Q: What does r²SCAN, Reuss's bound at 300 K give for double perovskite LiBa2ReO6?
A: The r2SCAN Reuss-averaged bulk modulus at 300 K is 86.1 GPa.

Task: estimate the r2SCAN meta-GGA result for calcite-type InBO3.
Answer: r2SCAN phonon thermal conductivity in the a direction at 300 K from Boltzmann transport theory 16.68 W/(m K), lattice contribution to the thermal conductivity along b at 300 K (Boltzmann transport, r2SCAN meta-GGA) 16.68 W/(m K), lattice thermal conductivity κL in the c direction at 300 K from the phonon BTE with the r2SCAN functional 16.56 W/(m K), phonon mean free path at which the normalized cumulative κL reaches 0.5 (BTE with r2SCAN, T = 300 K) 53.5 nm, average lattice thermal conductivity κL at 300 K without isotope scattering (Boltzmann transport equation, r2SCAN) 16.82 W/(m K) and 4-phonon to total scattering rate ratio for heat-carrying modes (phonon BTE, r2SCAN, 300 K) 4.7 %

Task: estimate the B3LYP result for NaTaO3 (R-3c, #167).
Answer: theoretical direct band gap 4.45 eV, theoretical band gap in the presence of spin-orbit coupling 4.32 eV, calculated density 6.94 g cm⁻³ and formation energy with respect to competing phases -57 meV/atom
In the lab, NaTaO3 (orthorhombic, Pnma) shows a band gap of 4.1 eV (direct). In the lab, NaTaO3 (perovskite type, Pnma) shows a density of 7.119 g/cm³ (X-ray cell volume). In the lab, NaTaO3 (perovskite, Pnma) shows a band gap of 4.0 eV (approximate).

Task: estimate the r²SCANh result for Rb2SbB3O8 (P2_1/c, #14).
Answer: net magnetic moment μ 0.00 μB/atom

Task: estimate the r²SCAN+rVV10 result for a (100)-oriented Na2Y2B2TeO10 surface (P2_1/c, #14).
Answer: surface energy per unit area 1.04 J m-2

Q: What does PET-MAD, by classical dynamics at 300 K give for MgSi23 (Pm-3n) (temperature: 1200)?
A: The linear thermal expansion coefficient at 300 K from molecular dynamics with a universal interatomic potential is 7.0 ppm/K.

Q: What does Meep, on r²SCAN give for ScCd3 (P63/mmc)?
A: The wire-grid polarisation extinction ratio for 365 nm light is 29.5 dB and the wire-grid polarizer transmittance at 365 nm is 65 %.

Task: estimate the TASK result for Cu2S3 (Fdd2, #43).
Answer: theoretical TASK band gap indirectness (E_dir − Eg) 0.34 eV

Q: What does r2SCAN meta-GGA give for Ni6Ge2B (P-62m)?
A: The calculated density is 8.82 g cm⁻³, the formation energy with respect to competing phases is -5 meV/atom, the atomization energy per atom is 4.93 eV/atom and the total DOS at the Fermi energy is 0.48 per eV per atom.

Q: What does Boltzmann equation in r²SCAN give for Ag2CuSbS4 (I-42m, #121)?
A: The r2SCAN BTE coherent share of κ_lat at 300 K is 15.00 % and the mean fractional phonon linewidth ⟨Γ/ω⟩ at T = 300 K from r²SCAN is 5.1 %.

Q: What does r²SCAN, harmonic give for AgCuZnSnTe4 (I-4, #82)?
A: The highest phonon frequency calculated with r2SCAN is 196 1/cm, the lowest phonon frequency at cell-doubling wave vectors from r2SCAN (negative values denote imaginary modes) is 30 1/cm, the r2SCAN ratio of the top to the bottom of the first phonon gap (1 if gapless) is 1.04, the one-dimensional root-mean-square displacement of copper at 0 K from r2SCAN is 0.0532 Å, the r2SCAN Cu-projected mean phonon frequency ⟨ω⟩ is 124 1/cm and the Cu-sublattice mean force constant at the r2SCAN level is 67 N/m.

Task: estimate the derived from first-order quasi-harmonic phonons in HSE06 (with r²SCAN's k-mesh correction) result for wolframite-type ScNbO4.
Answer: absolute difference between the HSE06 mean linear thermal expansion coefficient from 300 to 1000 K and 5 × 10⁻⁶/K 0.8 ppm/K

Task: estimate the r2SCAN meta-GGA result for AlV4S8 (F-43m).
Answer: cell volume per atom 17.6 Å³ per atom

Q: What does r2SCAN meta-GGA give for Zr2Ti3Si4 (P21/c)?
A: The net magnetic moment μ is 0.00 μB/atom.

Task: estimate the Boltzmann equation in PET-MAD, on a structure that the potential relaxed and DFT didn't result for FeSe2 (Pa-3, #205) (temperature: 300).
Answer: average κL at 300 K (MLIP, BTE) 23.32 W/(m K), highest principal lattice thermal conductivity at 300 K from the Peierls–Boltzmann equation with a machine-learned force field 23.32 W/(m K), smallest principal value of the MLIP-based BTE lattice thermal conductivity tensor at 300 K 23.32 W/(m K), ratio of largest to smallest principal lattice thermal conductivity at 300 K from the phonon Boltzmann equation with a machine-learnt potential 1.00, isotopically pure mean κL at 300 K (MLIP, BTE) 28.27 W/(m K) and mean ratio of phonon linewidth to phonon frequency at 300 K from the Boltzmann equation with MLIP force constants 0.20 %
Measurements on FeSe2 (Pnnm) find a thermal conductivity of 7.96 W/(m K) (polycrystal, 99.7% dense, 300 K, less the electrons' part, laser flash).

Q: What does Boltzmann equation in r²SCAN, with Ag's mass set to 23 give for AgZnGaTe3 (Cm) (temperature: 300, mass of: Ag, mass: 23.0)?
A: The average lattice thermal conductivity at 300 K (BTE, r2SCAN) with the atomic mass of one element changed is 5.68 W/(m K), the largest principal value of the r2SCAN BTE lattice thermal conductivity tensor at 300 K with the mass of one element artificially altered is 6.46 W/(m K), the smallest principal component of the lattice thermal conductivity tensor at 300 K from the Boltzmann transport equation with r²SCAN and a modified mass for one element is 4.94 W/(m K), the r2SCAN-BTE phonon thermal conductivity anisotropy factor (highest/lowest direction) at 300 K after changing the atomic mass of one element is 1.31, the mean phonon thermal conductivity of the isotopically pure crystal at 300 K from the Boltzmann transport equation in r2SCAN, with the mass of one element altered is 5.77 W/(m K) and the mean relative phonon linewidth at 300 K (BTE, r2SCAN, one element's mass changed) is 2.30 %.

Task: estimate the r²SCAN+U result for PrCrTeO6 (P-31c, #163).
Answer: cell volume per atom 13.2 Å³ per atom

Task: estimate the r2SCAN meta-GGA result for the (10-10) surface of Lu5In3 (P63/mcm).
Answer: surface energy per unit area 1.21 J m-2

Task: estimate the r2SCAN meta-GGA result for Ca2AuZn3 (Cm, #8).
Answer: shear elastic modulus 22 GPa and elastic modulus 60 GPa

Q: What does r2SCAN meta-GGA give for Ge7Si25 (P1)?
A: The net magnetic moment μ is 0.00 μB/atom.

Q: What does r2SCAN meta-GGA give for a (130)-oriented Hf3InO surface (Cmcm, #63)?
A: The surface energy per unit area is 1.56 J m-2.

Task: estimate the HSE06 hybrid DFT result for ordered BaHf0.75Ti0.25O3 (P4/mmm, #123).
Answer: clamped-ion dielectric permittivity ε(∞) 4.39, wavenumber of the lowest optical phonon at the Γ point -329 1/cm and highest phonon frequency at Γ with the non-analytical term correction 744 1/cm

Task: estimate the r2SCAN meta-GGA result for Ti3C2N (Immm, #71).
Answer: formation energy per atom -1.35 eV/atom

Q: What does r²SCAN+U give for the (110) surface of Li4Ni3Ti5O16 (P2/m)?
A: The surface energy per unit area is 1.03 J m-2.

Q: What does HSE06 hybrid DFT give for Zn3V2O8 (Cmce)?
A: The cell volume per atom is 11.2 Å³ per atom.

Task: estimate the r2SCAN meta-GGA result for rock-salt SnTe (Fm-3m, #225).
Answer: theoretical direct band gap 0.13 eV
In experiments on it, the band gap is 0.3 eV (rock-salt, 0 K, direct).

Q: What does r²SCAN+U with the gap of HSE06, with independent particles give for LiGdMo2O8 (P2/c, #13)?
A: The imaginary refractive index k of the film at 248 nm is 0.56 and the film refractive index at 248 nm is 3.19.

Task: estimate the r2SCAN meta-GGA result for a (01-18)-oriented Mn3Co4Si surface (R-3m, #166).
Answer: surface energy per unit area 2.43 J m-2

Task: estimate the rev-vdW-DF2 result for ullmannite-type PdSbTe.
Answer: theoretical band gap 0.00 eV
In the lab, PdSbTe (cobaltite type) shows a band gap of 0 eV (a metal, no gap).

Task: estimate the r2SCAN meta-GGA result for YMg4Pd (Pmma, #51).
Answer: ρ(300 K) for 8 nm × 8 nm wire (r2SCAN, SOC-corrected where applicable) 27.6 μΩ cm, Drude relaxation time at 300 K (r2SCAN, with any spin-orbit correction) 13.4 fs, r2SCAN Ziman electron-phonon resistivity at 77 K, SOC-corrected where applicable 4.02 μΩ cm, plasma frequency ωp (r²SCAN, with any spin-orbit correction) 3.99 eV, d ln ρe-ph/dT at T = 300 K (r2SCAN, SOC-corrected where applicable) 0.358 % per K and maximum-to-minimum directional resistivity ratio from r2SCAN with any spin-orbit coupling correction 2.36

Task: estimate the anisotropic Eliashberg theory in r²SCAN result for SrAgIn4 (Cmcm, #63).
Answer: Tc (anisotropic Eliashberg, r2SCAN, any SOC correction included) 0.7 K

Q: What does r2SCAN meta-GGA give for Nd3As2Se (Immm)?
A: The λ × mean-squared phonon energy from r2SCAN (SOC correction included, if any) is 71 meV² and the ω_log is 15.6 meV.